{"formula": "intermetallic MnAu6Zn", "sg": "No. 12", "xc": "r²SCAN", "formation energy [eV per atom]": -0.17}
{"formula": "CaHf2O5", "sg": "P21/c", "xc": "r²SCAN", "formation energy [eV per atom]": -3.65}
{"formula": "HfZrCo4Si2", "sg": "P3m1", "xc": "r²SCAN", "formation energy [eV per atom]": -0.59}
{"formula": "TiGe3 (titanium germanide)", "sg": "No. 11", "xc": "r²SCAN", "formation energy [eV per atom]": -0.26}
{"formula": "Pd3In", "sg": "P63/mmc", "lab value": "Pd3In (I4/mmm): formation enthalpy -212.6 kJ/mol (powder, 320 K, liquid-tin solution calorimetry)", "xc": "r²SCAN", "formation energy [eV per atom]": -0.48}
{"formula": "intermetallic La12Ni6Ru", "sg": "No. 204", "xc": "r²SCAN", "formation energy [eV per atom]": -0.17}
{"formula": "NbNi3Se5 (niobium nickel selenide)", "sg": "No. 62", "xc": "r²SCAN+rVV10", "formation energy [eV per atom]": -0.53}
{"formula": "Sc2Ge2N4Se", "sg": "No. 38", "xc": "r²SCAN+rVV10", "formation energy [eV per atom]": -1.03}
{"formula": "FePd3GaAl3", "sg": "R3m", "xc": "r²SCAN", "formation energy [eV per atom]": -0.64}
{"formula": "Mn5Al2Si3 (manganese aluminum silicide)", "sg": "No. 83", "xc": "r²SCAN", "formation energy [eV per atom]": -0.29}
{"formula": "Cu5GaO4 (copper gallium oxide)", "sg": "No. 11", "xc": "r²SCAN", "formation energy [eV per atom]": -0.85}
{"formula": "intermetallic HfV2Co", "sg": "No. 31", "xc": "r²SCAN", "formation energy [eV per atom]": -0.15}
{"formula": "Tl2YCuSe3 (thallium yttrium copper selenide)", "sg": "No. 194", "xc": "r²SCAN+rVV10", "formation energy [eV per atom]": -1.04}
{"formula": "MoRh2Cu", "sg": "P2/m", "xc": "r²SCAN", "formation energy [eV per atom]": -0.17}
{"formula": "intermetallic W2CrCu3", "sg": "No. 1", "xc": "r²SCAN", "formation energy [eV per atom]": 0.09}
{"formula": "FeNi2Bi", "sg": "I4/mmm", "xc": "r²SCAN+rVV10", "formation energy [eV per atom]": 0.09}
{"formula": "DyZr3N2 (dysprosium zirconium nitride)", "sg": "No. 51", "xc": "r²SCAN", "formation energy [eV per atom]": -1.31}
{"formula": "Be7O4N2", "sg": "No. 194", "xc": "r²SCAN+rVV10", "formation energy [eV per atom]": -2.30}
{"formula": "ordered K0.5Li0.5O", "sg": "No. 194", "xc": "r²SCAN", "formation energy [eV per atom]": -1.31}
{"formula": "Cu2CoScO5 (copper cobalt scandium oxide)", "sg": "No. 33", "xc": "r²SCAN+U", "formation energy [eV per atom]": -1.72}
{"formula": "rock salt YN", "lab value": "formation enthalpy -71.5 kcal/mol, or -1.55 eV/atom (fcc, 298 K)", "xc": "r²SCAN", "formation energy [eV per atom]": -1.96}
{"formula": "BaFeTaO5", "sg": "P-1", "xc": "r²SCAN+U", "formation energy [eV per atom]": -2.83}
{"formula": "Ta2MoC2 (tantalum molybdenum carbide)", "sg": "No. 123", "xc": "r²SCAN", "formation energy [eV per atom]": -0.58}
{"formula": "Ru7C (ruthenium carbide)", "sg": "No. 166", "xc": "r²SCAN", "formation energy [eV per atom]": 0.09}